DFT results

With DFT-PBE, we obtain for a (0001)-oriented α-quartz SiO<sub>2</sub> surface (9.1 Å film) a calculated minimum direct band gap of 3.968 eV. As measured, bulk SiO2 (P42/mnm) has an optical gap of 8.75 eV (single crystal, 290 K, optical absorption threshold).
Calculations on a (11-20)-oriented rhombohedral ScZnAlO<sub>4</sub> surface (R3m) (8.0 Å film) with DFT-HSE06 yield a calculated minimum direct band gap of 4.857 eV.
Calculations on a (11-20)-oriented trigonal Cd<sub>2</sub>HgSeTe<sub>2</sub> surface (P3m1) (4.5 Å film) with DFT-HSE06 yield a calculated minimum direct band gap of 2.452 eV.
Calculations on a freestanding sheet of monoclinic In<sub>2</sub>SeS (Pm) (2 layers) with DFT (LDA) yield a calculated minimum direct band gap of 1.109 eV.
Calculations on a (11-20)-oriented layered hexagonal AlN surface (P6<sub>3</sub>/mmc) (5.0 Å film) with DFT-HSE06 yield a calculated minimum direct band gap of 3.045 eV. Experimentally, AlN (F-43m) has a smallest direct gap of 5.93 eV (film, spectroscopic ellipsometry).
Calculations on a (001)-oriented rutile HfO<sub>2</sub> surface (P4<sub>2</sub>/mnm) (6.4 Å film) with DFT-PBEsol yield a calculated minimum direct band gap of 4.232 eV. Measurements on bulk HfO2 (monoclinic, P21/c) find a smallest direct gap of 5.61 eV (powder, 300 K, diffuse reflectance).
With DFT (LDA), we obtain for a freestanding sheet of alpha-SnSe (4 layers) a calculated minimum direct band gap of 0.817 eV. Measurements on bulk SnSe (orthorhombic, Pnma) find a smallest direct gap of 1.2 eV (300 K).
With HSE06@PBE, we obtain for a freestanding sheet of monoclinic WMoSe<sub>4</sub> (Pm) (4 layers) a calculated minimum direct band gap of 1.658 eV. Measurements on bulk WMoSe4 (alloy, P63/mmc) find a smallest direct gap of 1.6 eV (80 K, reflectance).
Calculations on a (110)-oriented CsCl-type CsI surface (Pm-3m) (9.9 Å film) with DFT-HSE06 yield a calculated minimum direct band gap of 4.192 eV. In the lab, bulk CsI (Pm-3m) shows a band gap of 6.2 eV.
Calculations on β-Si<sub>3</sub>N<sub>4</sub> (P6<sub>3</sub>/m) with HSE06@PBE yield a calculated minimum direct band gap of 6.034 eV. Experimentally, Si3N4 (Fd-3m) has a band gap of 5.05 eV.
With HSE06@PBE, we obtain for CuPt-ordered GaAlAs2 (R3m) a calculated minimum direct band gap of 1.614 eV.
Calculations on a (010)-oriented monoclinic Al<sub>6</sub>P<sub>2</sub>As<sub>3</sub>Sb surface (Cm) (12.1 Å film) with DFT-PBE yield a calculated minimum direct band gap of 1.505 eV.
With HSEsol, we obtain for the (11-20) surface of Y2ScInN4 (R-3m) (8.3 Å film) a calculated minimum direct band gap of 1.427 eV.
Calculations on a (110)-oriented orthorhombic Si<sub>2</sub>CGe surface (Pmc2<sub>1</sub>) (15.1 Å film) with PBE+D3 yield a calculated minimum direct band gap of 0.718 eV.
With DFT-PBEsol, we obtain for a (10-10)-oriented trigonal Cu<sub>2</sub>GaAlO<sub>4</sub> surface (P-3m1) (12.6 Å film) a calculated minimum direct band gap of 1.446 eV.
Calculations on the (001) surface of baddeleyite-type NbNO (P21/c) (7.6 Å film) with DFT-PBEsol yield a calculated minimum direct band gap of 1.651 eV. As measured, NbNO (P21/c) has a band gap of 2.1 eV (film).
With DFT-PBEsol, we obtain for a (110)-oriented chalcopyrite LiInTe<sub>2</sub> surface (I-42d) (13.8 Å film) a calculated minimum direct band gap of 1.561 eV. In the lab, bulk LiInTe2 (tetragonal, I-42d) shows a band gap of 1.5 eV (direct).
Calculations on In4Te2SeS (Cm) with rev-vdW-DF2 (remark: doubtful: the gap is so narrow that the bands may be crossed or inverted) yield a calculated minimum direct band gap of 0.120 eV.
With PBE0@PBE, we obtain for a (100)-oriented t-ZrO<sub>2</sub> surface (14.3 Å film) a calculated minimum direct band gap of 6.197 eV. In the lab, ZrO2 (tetragonal, P42/nmc) shows a smallest direct gap of 5.87 eV (film, nanostructure, 5 nm layers in Al2O3 nanolaminate, Al2O3 absorption subtracted, optical transmission and reflection).
With DFT-PBE, we obtain for a sheet of PbC2O4 (P-1) (2 layers) a calculated minimum direct band gap of 2.861 eV.
Calculations on a (100)-oriented orthorhombic Cd<sub>2</sub>SeTe surface (Pmn2<sub>1</sub>) (4.4 Å film) with DFT-r2SCAN yield a calculated minimum direct band gap of 2.594 eV.
With PBE+D3(BJ), we obtain for a freestanding sheet of monoclinic WMoS<sub>4</sub> (Cm) (2 layers) a calculated minimum direct band gap of 1.668 eV. As measured, bulk Mo0.5W0.5S2 (alloy, 2H, P63/mmc) has a smallest direct gap of 1.94 eV (80 K, reflectance spectroscopy).
With DFT (LDA), we obtain for a (11-20)-oriented rhombohedral LiNbS<sub>3</sub> surface (R3c) (9.5 Å film) a calculated minimum direct band gap of 1.178 eV.
Calculations on a (010)-oriented orthorhombic GaAlN<sub>2</sub> surface (Pmc2<sub>1</sub>) (5.4 Å film) with PBE0@PBE yield a calculated minimum direct band gap of 4.477 eV.
With DFT-PBEsol, we obtain for a (100)-oriented orthorhombic In<sub>2</sub>GaAs<sub>2</sub>Sb surface (Imm2) (4.3 Å film) a calculated minimum direct band gap of 1.499 eV.
With vdW-DF2, we obtain for a (110)-oriented cubic Cs<sub>2</sub>SiF<sub>6</sub> surface (Fm-3m) (6.3 Å film) a calculated minimum direct band gap of 6.719 eV.
Calculations on the (010) surface of Pb5S3Se2 (Immm) (12.2 Å film) with PW91 yield a calculated minimum direct band gap of 1.303 eV.
With DFT-PBE, we obtain for the (11-20) surface of Cd4SeTe3 (R3m) (9.2 Å film) a calculated minimum direct band gap of 1.308 eV.
With SCAN, we obtain for a (100)-oriented tetragonal Ga<sub>3</sub>Al<sub>2</sub>As<sub>3</sub>Sb<sub>2</sub> surface (I-4m2) (8.4 Å film) a calculated minimum direct band gap of 0.865 eV.
With PBE+D3(BJ), we obtain for trigonal CdZnS<sub>2</sub> (P3m1) a calculated minimum direct band gap of 1.471 eV.
With DFT-HSE06, we obtain for rhombohedral Pb<sub>2</sub>STe (R-3m) a calculated minimum direct band gap of 0.927 eV.
Calculations on a (110)-oriented orthorhombic YAl<sub>2</sub>N<sub>3</sub> surface (Cmc2<sub>1</sub>) (5.0 Å film) with HSE06@PBE yield a calculated minimum direct band gap of 2.680 eV.